First-principles data

InAlPoTe4 [I-4] by r2SCAN+rVV10 -> volume 34 Å³/atom
yttrium scandate (YScO$_3$) [R32] by r²SCAN -> volume 13 Å³/atom
ScNiB$_2$ [Pnma], spin-unpolarized by r²SCAN -> volume 10 Å³/atom
Ba$_5$Mn$_3$As$_2$F$_{10}$ [P4mm] by r2SCAN+U -> volume 19 Å³/atom
CrSbTe [Pca2$_1$] by r2SCAN+rVV10 -> volume 24 Å³/atom
LiMn$_2$AsO$_6$ [R3] by r2SCAN+U -> volume 10 Å³/atom
Li$_2$AgBi [F$\bar{4}$3m] by r2SCAN+rVV10 -> volume 19 Å³/atom [measured: volume = 19.10 Å³/atom (diffraction)]
zinc tungstate (ZnWO$_4$) [F$\bar{4}$3m] by HSE -> volume 26 Å³/atom [measured: ZnWO4 (P2/c): volume = 11.07 Å³/atom (293 K, diffraction)]
manganese thiogallate (MnGa$_2$S$_4$) [I$\bar{4}$] by r²SCAN -> volume 22 Å³/atom [measured: MnGa2S4 (C2/c): volume = 20.77 Å³/atom (diffraction)]
ZrRh3 [P63/mmc] by r²SCAN -> volume 15 Å³/atom [measured: ZrRh3 (Pm-3m): volume = 15.06 Å³/atom (diffraction)]
wolframite-type gallium tantalate by GGA-PBE -> volume 11 Å³/atom
TiMnBe [Cmcm] by GGA-PBE -> volume 12 Å³/atom